Ag$_{3}$RbSe$_{2}$ (space group C2/m, monoclinic)
functional: r2SCAN+rVV10, averaged at 300 K
mean hole mass: 0.72 mₑ

AsBa$_{2}$NSr (space group Ama2, orthorhombic)
functional: HSE
theoretical band gap: 1.60 eV

titanite-type NaO$_{5}$PTi
functional: at 0 K, the Pockels tensor
largest clamped Pockels coefficient r: 0.00 pm/V
largest clamped n³r over the permittivity along the field: 0.00 pm/V
clamped n³r in the best direction: 0.0 pm/V

scheelite-type KO$_{4}$Tc
functional: DD-r2SCANH with spin-orbit coupling
excess of the least direct gap over the band gap by DD-r2SCANH: 0.00 eV

LaS$_{2}$Sc (space group R$\bar{3}$m, rhombohedral)
functional: r2SCAN+rVV10
volume: 21.1 Å³ per atom

AgPdSb (space group F$\bar{4}$3m, cubic)
functional: r2SCAN+rVV10
density: 9.09 g/cm³
cohesive energy: 3.64 eV/atom
states at Fermi level: 0.429 per eV per atom

Sc$_{5}$Tl$_{3}$ (space group P6$_{3}$/mcm, hexagonal)
functional: r²SCAN
density: 7.27 g/cm³
cohesive energy: 3.67 eV/atom
states at Fermi level: 1.10 per eV per atom

BiNbO$_{6}$Si (space group P312, trigonal)
functional: r2SCAN+rVV10
volume: 12.0 Å³ per atom

Ag2GaAl2 (space group I4/mmm)
functional: r2SCAN+rVV10
highest plasma frequency of any direction: 9.64 eV
difference between the highest and the lowest plasma frequency: 2.23 eV

La$_{3}$Sb$_{3}$ScTe$_{2}$ (space group P6$_{3}$/mcm, hexagonal)
functional: r2SCAN+rVV10
energy of formation: -1.45 eV per atom

Mo3Tc (space group Fm-3m)
functional: r²SCAN
energy of formation: 0.04 eV per atom

LaInBi2 (space group Cmcm)
functional: r²SCAN
net moment: 0.00 μB per atom

rock salt OTa
functional: r²SCAN
density: 14.70 g/cm³
cohesive energy: 6.36 eV/atom
states at Fermi level: 0.613 per eV per atom

Ag$_{3}$As$_{2}$Rb$_{3}$ (space group R$\bar{3}$m, rhombohedral)
functional: r2SCAN+rVV10
theoretical least direct gap: 1.53 eV

AuPd$_{3}$SeTl$_{2}$ (space group I4/mmm, tetragonal)
functional: r2SCAN+rVV10
energy of formation: -0.29 eV per atom

AlGeTe$_{3}$ (space group P$\bar{1}$, triclinic)
functional: r2SCAN+D4
density-of-states mass of the electrons: 0.70 mₑ
electrons' least distance to the next band, among the states near their edge: 0.73 eV
electron mass in the lightest direction: 0.23 mₑ
electron mass in the heaviest direction: 0.89 mₑ
electrons' distance to the next band at their edge: 0.90 eV
density-of-states mass of the holes: 1.99 mₑ

InLaO$_{3}$ (space group R3c, rhombohedral)
functional: HSE
theoretical band gap: 4.38 eV

NaO$_{3}$Pa (space group Pnma, orthorhombic)
functional: r²SCAN
electronic permittivity: 4.17
lowest optical vibration at Γ: 49 cm⁻¹
highest vibration at Γ, with the longitudinal shift: 785 cm⁻¹
mean frequency of the polar vibrations: 121 cm⁻¹

SiY$_{2}$Zn$_{3}$ (space group P6/mmm, hexagonal)
functional: r2SCAN+rVV10
highest plasma frequency of any direction: 5.34 eV
difference between the highest and the lowest plasma frequency: 1.66 eV

Tl3Ag2BiTe4 (space group C2/m)
functional: r2SCAN+rVV10
theoretical least direct gap: 0.65 eV

CClY (space group C2/m, monoclinic), wavelength: 633, thickness: 10
functional: r2SCAN+rVV10, from the optical spectrum
plasma energy of the free electrons: 3.92 eV

K$_{2}$PtTe$_{2}$ (space group Immm, orthorhombic)
functional: r2SCAN, of the electrons alone, at long wavelengths
birefringence: 1.144
refractive index: 2.540

O$_{3}$PoRa (space group R3c, rhombohedral)
functional: a calculation of effective masses (r2SCAN on HSE06's structure, without spin-orbit coupling)
hole mass in the lightest direction: 0.64 mₑ
hole mass in the heaviest direction: 0.87 mₑ
holes' distance to the next band at their edge: 1.39 eV
electrons' least distance to the next band, among the states near their edge: 0.00 eV
holes' least distance to the next band, among the states near their edge: 1.25 eV

GaNbO$_{6}$Pb$_{2}$ (space group Amm2, orthorhombic)
functional: r²SCAN
density: 8.68 g/cm³
energy above competing phases: 38 meV/atom
cohesive energy: 5.25 eV/atom

O$_{4}$SbY (space group P2/c, monoclinic)
functional: HSE
theoretical least direct gap: 4.61 eV
theoretical band gap with spin-orbit coupling: 4.61 eV
density: 5.99 g/cm³
energy above competing phases: 24 meV/atom

CuIn (space group P6/mmm)
functional: r²SCAN
volume: 18.4 Å³ per atom

As$_{2}$FeKZn (space group I$\bar{4}$m2, tetragonal)
functional: r2SCAN, averaged at 300 K
mean hole mass: 0.49 mₑ

AsBrSe (space group P2$_{1}$/m, monoclinic)
functional: HSE
theoretical band gap: 1.62 eV

AgF$_{4}$K$_{2}$Tl (space group P4/mmm, tetragonal)
functional: r²SCAN
theoretical band gap: 1.97 eV

ReThZn (space group Imma, orthorhombic)
functional: r2SCAN+rVV10
density: 13.89 g/cm³
cohesive energy: 5.46 eV/atom
states at Fermi level: 0.66 per eV per atom

B$_{14}$Hg$_{24}$O$_{33}$ (space group R3, rhombohedral)
functional: r²SCAN
density: 7.56 g/cm³
cohesive energy: 4.07 eV/atom

infinite-layer FeO$_{2}$Sr
functional: r²SCAN
volume: 13.7 Å³ per atom
measured: volume = 13.84 Å³/atom (diffraction)